Calculated properties

Ag₂HfCl₆ (No. 162) / rev-vdW-DF2 / mean atomic volume 25.3 Å³ per atom
Ba₂Bi (No. 139) / r2SCAN+rVV10 / mean atomic volume 44.3 Å³ per atom
K₂TiTeO₆ (No. 225) / r2SCAN+rVV10 / mean atomic volume 11.8 Å³ per atom
ThPd (Pnma) / r2SCAN+rVV10 / mean atomic volume 24.1 Å³ per atom [experiment: volume = 24.25 Å³/atom (diffraction)]
Cd(NH₃)₂I₂ (No. 74) / r2SCAN+rVV10 / mean atomic volume 15.8 Å³ per atom
TiBrCl (P-3m1), no spin / HSE06+D3 / mean atomic volume 19.6 Å³ per atom
CaNi (Pm-3m) / r2SCAN meta-GGA / mean atomic volume 19.8 Å³ per atom
B2 RhAl (Pm-3m), no spin / r2SCAN meta-GGA / mean atomic volume 13.2 Å³ per atom
GaSbO₄ (No. 109) / r2SCAN meta-GGA / mean atomic volume 10.8 Å³ per atom
RbCuH₂ (No. 123) / r2SCAN meta-GGA / mean atomic volume 19.1 Å³ per atom
Na2MoO4 (C2/c) / r2SCAN meta-GGA / mean atomic volume 13.6 Å³ per atom [experiment: Na2MoO4 (Fd-3m): volume = 13.50 Å³/atom (298 K, diffraction)]
Y₂HgSe₄ (No. 164) / r2SCAN+rVV10 / mean atomic volume 29.2 Å³ per atom
La₃Mg (No. 221) / GGA-PBE / mean atomic volume 33.7 Å³ per atom
B2 CoBe / r2SCAN meta-GGA / mean atomic volume 8.5 Å³ per atom [experiment: volume = 8.85 Å³/atom (diffraction)]
BaGaGe (No. 194) / r2SCAN+rVV10 / mean atomic volume 27.3 Å³ per atom
Sc₂O₂S (No. 164) / r2SCAN meta-GGA / mean atomic volume 13.5 Å³ per atom [experiment: Sc2O2S (P63/mmc): volume = 13.43 Å³/atom (diffraction)]